Simulation summary

## Al2CaSi2 [No. 164]
r²SCAN results
theoretical density: 2.37 g/cm³
energy above the convex hull of competing phases: -70 meV per atom
E_coh per atom: 4.08 eV/atom
density of states at the Fermi level: 0.09 per eV per atom

## IrO6Y3 [No. 148], (11-23) slab
r²SCAN results
remark: may be polar
γ_surf: 1.48 J/m2

## sulvanite-type Cu3TaSe4 [P-43m]
r²SCAN+rVV10 results
incompressibility: 41 GPa

## Cs24Pr7ScO24 [Cm]
r²SCAN0 results
heat of formation: -1.96 eV/atom

## aluminum arsenite (AlAsO3) [No. 148]
HSE06 with spin-orbit coupling where it matters, over all directions results
electron effective mass: 1.45 mₑ

## Br16Ca5Pb2Sb [No. 1]
HSEsol results
average volume per atom: 35.7 A^3/atom

## Mg3O6W [No. 146]
r²SCAN results
theoretical density: 5.58 g/cm³
energy above the convex hull of competing phases: 20 meV per atom
E_coh per atom: 5.78 eV/atom

## FeLaO6Te [No. 149]
r²SCAN+U results
site magnetic moment (max.): 4.02 Bohr magnetons
magnetisation μ0M: 0.00 T
energetic preference for ferromagnetism over the lowest-lying alternative ordering: -2 meV per magnetic atom

## NbO6SbTi [No. 33]
r²SCAN results
theoretical density: 5.12 g/cm³
energy above the convex hull of competing phases: 58 meV per atom
E_coh per atom: 6.00 eV/atom

## strontianite (strontium carbonate) [No. 62]
HSE results
calculated Eg: 6.44 eV

## SbSi2Ti5 [No. 140], (103) slab
GGA-PBEsol results
γ_surf: 2.10 J/m2

## Hf2SnO5 [Cmmm]
r²SCAN results
average volume per atom: 13.8 A^3/atom

## LaRh2B2 [Fddd], (111) surface
r²SCAN results
r²SCAN ΔE_ads(O): -2.24 eV
r²SCAN ΔE_ads(C): 1.91 eV
carbon adsorption energy minus oxygen adsorption energy with the r2SCAN meta-GGA functional: 4.143 eV

## Y2Pd3Ga4 [Cmce]
r²SCAN results
magnetization M: 0.00 μB per atom

## N2WZn [No. 186], (10-13) slab
r²SCAN+rVV10 results
γ_surf: 2.65 J/m2

## NaTeTl [No. 129]
r²SCAN+rVV10 results
magnetization M: 0.00 μB per atom

## NbSiY [No. 129]
r²SCAN+rVV10 results
average volume per atom: 20.7 A^3/atom

## CaGa10O16 [R3m]
r²SCAN results
theoretical density: 5.65 g/cm³
energy above the convex hull of competing phases: 49 meV per atom
E_coh per atom: 4.91 eV/atom

## BiSbSe3 [Pnma]
HSE06+D3 results
heat of formation: -0.35 eV/atom

## GaRhZr [No. 189]
r²SCAN results
E_surf for the lowest-energy termination of the most easily formed face: 1.66 J/m2

## 4H-silicon carbide
r²SCAN+rVV10 results
average volume per atom: 10.3 A^3/atom
experimental value: SiC (R3m): volume 10.33 Å³/atom (diffraction)

## Ho5Tl3 [No. 140]
r²SCAN results
average volume per atom: 28.2 A^3/atom

## zinc-blende gallium nitride [No. 216], (110) slab
r²SCAN+rVV10 results
semi-local DFT electron affinity (EA): 3.94 eV
semilocal ionisation potential IP = E_vac − EV: 6.11 eV
experimental value: GaN (P63mc): electron affinity 4.1 eV, ionisation energy 7.5 eV (p-type; sum of electron affinity and band gap)

## SrSnF6 [Fm-3m]
r²SCAN0 results
calculated Eg: 9.63 eV